Simulation summary

Task: estimate the PBEsol+DMFT result for cupric selenite (P2_1/m) (on the lattice of AgSeO3).
Answer: largest lasting moment of a d shell in the paramagnet 0.939 μB and largest instantaneous moment of a d shell 0.982 μB

Task: estimate the BEEF-vdW result for NaFeO3 (R-3).
Answer: net magnetic moment 0.0 μB/atom

Task: estimate the r2SCAN+rVV10 result for ScCo4Zn (F-43m) (+1.5% uniaxial strain along [111]).
Answer: volume 13 Å³/atom

Task: estimate the TASK result for silver tetrachloroaurate (C2/c) (+2% biaxial strain in the (001) plane).
Answer: calculated band gap 0.9 eV

Q: What does rev-vdW-DF2 give for PdTa2S4Se2 (C2/m)?
A: The density of states within about 0.4 eV of the Fermi level is 0.162 states/eV per atom.

Q: What does DFT-PBEsol give for LaPt3Cu2 (P6/mmm) (remark: without LO-TO splitting)?
A: The highest zone-center phonon frequency is 278 cm-1.

Q: What does DD-RSH-CAM give for MgZn2O3 (I-4m2) (at 4 GPa)?
A: The calculated band gap is 4.8 eV.
Experimentally, MgZn2O3 (alloy, P63mc) has a band gap of 3.99 eV (film, optical transmission).

Q: What does DFT-PBEsol give for hexagonal lithium iodate (+0.8% biaxial strain in the (0001) plane) (remark: without LO-TO splitting)?
A: The highest zone-center phonon frequency is 776 cm-1.
When unstrained LiIO3 (P63) is measured, the highest zone-centre phonon is 848 cm⁻¹ (single crystal, E1 polar mode, Raman).

Q: What does r2SCAN+rVV10 give for SrK2S2 (P-3m1)?
A: The calculated smallest direct gap is 3.091 eV.

Task: estimate the SevenNet-l3i5 (machine-learned potential) result for Sc3SiC (Pm-3m).
Answer: bulk modulus 113 GPa

Q: What does DFT-HSE06 give for GaAl5N5Sb (P3m1)?
A: The density of states within about 0.4 eV of the Fermi level is 0.070 states/eV per atom.

Q: What does DFT-r2SCAN give for CsPbSb (P3m1)?
A: The volume is 43 Å³/atom.

Task: estimate the DFT (LDA) result for Ge2As2Te5 (P-3m1) (remark: without LO-TO splitting).
Answer: highest zone-center phonon frequency 195 cm-1

Task: estimate the HISS+SOC result for Ca2PtAuP2 (P-6m2) (+3% biaxial strain in the (001) plane).
Answer: calculated band gap 0.0 eV

Q: What does PET-MAD-S 1.6 (machine-learned potential) give for WZnAl2 (I-4m2) (at 5 GPa)?
A: The lowest optical phonon at the zone centre (negative if imaginary) is 155.5 cm⁻¹.

Q: What does r2SCAN+D3(BJ) give for Mg2PN3 (Cmc2_1) (+1% uniaxial strain along [001], other dimensions held)?
A: The static dielectric constant is 9.

Task: estimate the DFT-HSE06 result for WPd3 (I4/mmm) (remark: without LO-TO splitting).
Answer: highest zone-center phonon frequency 233 cm-1

Q: What does DFT-r2SCAN give for Sc4P3S (Cmmm) (remark: without LO-TO splitting)?
A: The highest zone-center phonon frequency is 350 cm-1.

Task: estimate the vdW-DF-C09 result for IrCu2Al (F-43m) (remark: without LO-TO splitting).
Answer: highest zone-center phonon frequency 340 cm-1

Q: What does MACE-MPA-0 (machine-learned potential) give for ZnRu2B2 (P4/mbm)?
A: The lowest optical phonon at the zone centre (negative if imaginary) is 80.84 cm⁻¹.

Q: What does DFT-r2SCAN give for CdHg5Se2Te4 (Cm) (at 3 GPa)?
A: The longest distance from Se to its first shell of neighbours is 2.675 Å and the change in volume is -5.840 %.

Task: estimate the DFT-r2SCAN result for In2SnTeO8 (Cmmm).
Answer: calculated band gap 1.4 eV

Q: What does PET-OMAD-S (machine-learned potential) give for BaRh2Sn (R-3m) (+0.75% uniaxial strain along [0001])?
A: The energy relative to the unstrained cell is 0.336 meV/atom and the uniaxial stress, positive in tension is 0.592 GPa.

Q: What does RPA@r2SCAN give for KNbS3 (Amm2) (remark: doubtful: it includes the strain energy of another functional's geometry)?
A: The formation energy is -1.2 eV/atom.

Task: estimate the DFT-PBEsol result for HfTaNb4N6 (P-6m2).
Answer: elastic constant C33 658.5 GPa, elastic constant C44 191.1 GPa, Poisson's ratio (Hill average) 0.246, longitudinal speed of sound in a polycrystal 7.532 km/s, transverse speed of sound in a polycrystal 4.374 km/s and elastic Debye temperature 658.1 K

Q: What does DFT-HSE06 give for Cs2Zn3Zr2S8 (P-1)?
A: The calculated smallest direct gap is 2.915 eV.

Task: estimate the optPBE-vdW result for Fr2Cs3HBr4 (Cm).
Answer: mean electron effective mass 0.59 m_e

Task: estimate the evGW@r2SCAN result for zirconium disulphide (Pbca).
Answer: calculated band gap 2.0 eV
Experiment gives ZrS2 (P-3m1) a band gap of 1.7 eV.

Q: What does GFN1-xTB (tight binding) give for Sn2Ge3Si3 (Cm)?
A: The shear modulus (Hill average) is 30.37 GPa, the Young's modulus (Hill average) is 80.14 GPa, the highest zone-centre vibration of the computed cell is 371.2 cm⁻¹, the energy of mixing from Ge5Si3 and Sn5Si3 in the Cm structure is -159.2 meV/atom, the Poisson's ratio (Hill average) is 0.319 and the Vickers hardness (empirical estimate) is 4.586 GPa.

Task: estimate the DFT-PBEsol result for Fr2WOCl5 (I4mm) (+3% biaxial strain in the (001) plane, other dimensions held).
Answer: energy relative to the unstrained cell 3.726 meV/atom and mean in-plane stress, positive in tension 0.565 GPa

Task: estimate the PET-OMat-S (machine-learned potential) result for BaPdLiGa (R3m).
Answer: elastic constant C44 5.05 GPa, Poisson's ratio (Hill average) 0.384, longitudinal speed of sound in a polycrystal 3.044 km/s, transverse speed of sound in a polycrystal 1.322 km/s and elastic Debye temperature 151.3 K

Q: What does r2SCAN+D3(BJ)-ATM give for FrTl2NbS4 (I-42m)?
A: The mean electronic relative permittivity is 5.168, the long-wavelength refractive index (mean over directions) is 2.273 and the birefringence (extraordinary less ordinary index) is -0.327.